Computed values

monoclinic ordered Cd0.5Hg0.25Zn0.25S (space group No. 6), -1.5% biaxial strain in the (001) plane by SevenNet-l3i5+D3(BJ) (machine-learned potential) -> volume per atom 23.6 Å^3/atom
rhombohedral AsNi2GaO6 (space group No. 146) by r²SCAN -> reciprocal of the direction-averaged inverse hole effective mass 3.184 m_0, modulus of rigidity (Hill average) 94.17 GPa, Young's modulus E in the Hill approximation 245.6 GPa, elastic stiffness c11 367.0 GPa, elastic stiffness c12 163.7 GPa
rhombohedral platinum nickel fluoride (PtNiF2) (space group No. 166), +3.6% biaxial strain in the (0001) plane by LDA -> magnetic moment 0.47 μB/atom
trigonal Na2BaMnP2O8 (space group No. 164) by HLE16 -> computed bandgap 4.70 eV
triclinic Cu3AgGe2S4Se2 (space group No. 1) by LDA (remark: doubtful: the gap is so narrow that the bands may be inverted) -> reciprocal of the direction-averaged inverse hole effective mass 0.174 m_0
α-cristobalite SiO2 (space group P41212), +2.25% shear strain between [001] and [100] by HSE06 -> mean nearest-neighbor separation 1.607 angstrom, minimum distance from Si to its nearest neighbors 1.604 angstrom, first-shell Si bond distance (max.) 1.614 angstrom
orthorhombic ordered Sn0.25Ge0.375Si0.375 (space group No. 38) by SevenNet-l3i5 (machine-learned potential) -> volume per atom 25.1 Å^3/atom
cubic titanium gallium carbide (Ti3GaC) (space group No. 221) by vdW-DF -> mean density of states in a window of roughly ±0.2 eV centred on EF 0.682 states/eV per atom
orthorhombic bismuth tungstate (space group No. 41), +2% biaxial strain in the (100) plane by r²SCAN -> volume per atom 14.4 Å^3/atom [measured: unstrained Bi2WO6 (Pca21): volume 13.55 Å³/atom (diffraction)]
rhombohedral titanium bismuth iron oxide (TiBi2FeO6) (space group No. 148), -3% biaxial strain in the (0001) plane by r²SCAN -> computed bandgap 0.15 eV
Rb2MgH4 (space group I4/mmm) by HSE06 (remark: doubtful: it includes the strain energy of another functional's geometry) -> E_f -0.26 eV atom⁻¹
tetragonal erbium cobalt carbide (ErCoC) (space group No. 131) by PBEsol -> magnetic moment 1.06 μB/atom